We ran PET-MAD-S 1.6 (machine-learned potential) on SrCuSF (#129) (-1.2% uniaxial strain parallel to [001]) and found that its volume is 16.7 Å³ per atom. When unstrained SrCuSF (P4/nmm) is measured, the volume is 16.94 Å³/atom (diffraction).
We ran r²SCAN+D3(BJ) on W2Mo2S5Te3 (P3m1) (-1.6% uniaxial strain along [11-20]) and found that its volume is 20.1 Å³ per atom.
When CClN (Pmmn) (at 3 GPa) is calculated with rVV10, the volume is 16.2 Å³ per atom. Experimentally, CClN (Pmmn) at ambient pressure has a volume of 21.63 Å³/atom (diffraction).
When AlB2-type CrB2 (P6/mmm) (-1.5% biaxial strain in the (0001) plane) is calculated with r²SCAN (remark: doubtful), the volume is 7.7 Å³ per atom. In the lab, unstrained CrB2 (P6/mmm) shows a volume of 7.82 Å³/atom (diffraction).
We ran GGA-PBEsol on PuOs₂Si₂ (#139) and found that its volume is 16.4 Å³ per atom.
When V3Cr3Sb2 (R32) is calculated with SevenNet-l3i5 (machine-learned potential), the volume is 14.0 Å³ per atom.
When In₅GaAs₂Sb₄ (#8) (-0.5% biaxial strain parallel to (010)) is calculated with r²SCAN, the volume is 31.6 Å³ per atom.
We ran SG4 on CuSiP₂ (#122) (-2.4% uniaxial strain parallel to [100]) and found that its volume is 17.4 Å³ per atom.
We ran GGA-PBEsol on La₃CuTiSe₇ (#173) and found that its volume is 24.8 Å³ per atom.
We ran GGA-PBEsol on LaFeC₂ (#9) and found that its volume is 13.3 Å³ per atom.
We ran r²SCAN on CdZn4O5 (I4/mmm) (-2% biaxial strain in the (001) plane) and found that its volume is 10.4 Å³ per atom.
We ran PBEsol+U on Cs₂WBr₆ (#225) and found that its volume is 32.6 Å³ per atom. In experiments on it, the volume is 34.34 Å³/atom (diffraction).
When Ca₂Co₂O₅ (#123) is calculated with GGA-PBEsol (remark: not the ground state; doubtful), the volume is 10.8 Å³ per atom. As measured, Ca2Co2O5 (Pbcm) has a volume of 11.94 Å³/atom (100 K, diffraction).
When Ca₂Ti₂SnO₈ (#12) is calculated with MACE-MPA-0+D3(BJ) (machine-learned potential), the volume is 13.0 Å³ per atom.
When KScIn₂Br₆ (#146) (R3 ordered phase, 60% dissimilar pairs) is calculated with r²SCAN, the volume is 36.2 Å³ per atom.
When Lu3AlO6 (R3) (at 9 GPa) is calculated with r²SCAN, the volume is 11.5 Å³ per atom.
When cubic CsPbBr₃ (#221) is calculated with PET-OMat-S (machine-learned potential), the volume is 43.3 Å³ per atom. Experiment gives CsPbBr3 (Pm-3m) a volume of 40.45 Å³/atom (diffraction).
When C₆H₆Al₂F₂O₄ (#2) is calculated with rVV10, the volume is 10.5 Å³ per atom.
When Si₇C (#6) is calculated with GGA-PBEsol, the volume is 17.2 Å³ per atom.
When In₃PAs₂ (#119) is calculated with GGA-PBEsol, the volume is 27.3 Å³ per atom.
When RuCu₃Al₃ (#160) (-1% uniaxial strain parallel to [112̄0]) is calculated with PET-MAD-S 1.6 (machine-learned potential), the volume is 13.4 Å³ per atom.
We ran SevenNet-l3i5 (machine-learned potential) on KRuBi₂O₆ (#146) and found that its volume is 15.9 Å³ per atom.
When Ti2CoAg (I4/mmm) is calculated with PET-OMat-S (machine-learned potential), the volume is 15.4 Å³ per atom.
We ran GGA-PBEsol on Y₂Ru₂O₇ pyrochlore (remark: doubtful) and found that its volume is 11.6 Å³ per atom.
We ran rev-vdW-DF2 on Ti₂SnMoS₈ (#25) and found that its volume is 19.8 Å³ per atom.
We ran GGA-PBEsol on InAl3BN5 (Cm) and found that its volume is 10.3 Å³ per atom.
When BaSrCo₄C₄ (#97) is calculated with r²SCAN, the volume is 16.6 Å³ per atom.
We ran rev-vdW-DF2 on SnPtS₃Se (#6) and found that its volume is 21.5 Å³ per atom.
We ran GGA-PBEsol on Pb3CaO4 (Cmmm) and found that its volume is 16.5 Å³ per atom.
We ran MACE-MPA-0+D3(BJ) (machine-learned potential) on HgI₂ (#166) and found that its volume is 35.4 Å³ per atom. Experimentally, HgI2 (P42/nmc) has a volume of 39.46 Å³/atom (diffraction).
When CoPdB₂ (#14) (+1% uniaxial strain parallel to [010]) is calculated with GGA-PBEsol, the volume is 8.9 Å³ per atom.
We ran GGA-PBEsol on Ti₃MnPd₄ (#123) (-2.4% biaxial strain parallel to (001)) and found that its volume is 14.3 Å³ per atom.